Simulation summary

* Li3TaSSe3 [R3m]: r²SCAN average volume per atom 30.0 Å³ per atom
* ZrAuZn2 [P4/mmm]: optB88-vdW average volume per atom 17.8 Å³ per atom
* CuGaZn [P4/nmm]: GGA-PBEsol average volume per atom 15.4 Å³ per atom
* BaRuSb [P4/nmm]: mBEEF average volume per atom 28.8 Å³ per atom
* MgScWO4 [Imma]: r2SCAN+D3(BJ) average volume per atom 11.3 Å³ per atom
* CsRbMg3SiAs4 [P2]: r²SCAN average volume per atom 27.9 Å³ per atom
* ordered Zr1.5Ti0.5PTe2 [Pm]: rVV10 average volume per atom 25.0 Å³ per atom
* Sr2OIBr [Ima2], -0.75% biaxial strain in the (100) plane: r²SCAN average volume per atom 29.9 Å³ per atom
* ordered Cd0.75Zn0.25S0.75Te0.25 [Pm], under biaxial strain of -1% in the (010) plane: r²SCAN average volume per atom 25.8 Å³ per atom
* rhombohedral BiFeO3 [R3c], -2% biaxial strain in the (10-10) plane: HSE average volume per atom 12.3 Å³ per atom; vs experiment: unstrained BiFeO3 (R3c): volume = 12.36 Å³/atom (296 K, diffraction)
* YHfZr2 [Cmmm]: GGA-PBEsol average volume per atom 23.6 Å³ per atom
* ordered GaP0.2As0.8 [I-4m2]: PET-MAD-S 1.6 (machine-learned potential) average volume per atom 22.3 Å³ per atom
* Rb2NbSeBr4Cl [I4mm]: r2SCAN+D3(BJ)-ATM average volume per atom 31.5 Å³ per atom
* K2AlH5 [P4/mmm]: r2SCANh average volume per atom 15.3 Å³ per atom
* Cs2PtF4Cl2 [I4/mmm]: r²SCAN average volume per atom 23.0 Å³ per atom
* ordered Ta0.5Nb0.5Te [P-62m]: r2SCAN+SOC average volume per atom 21.5 Å³ per atom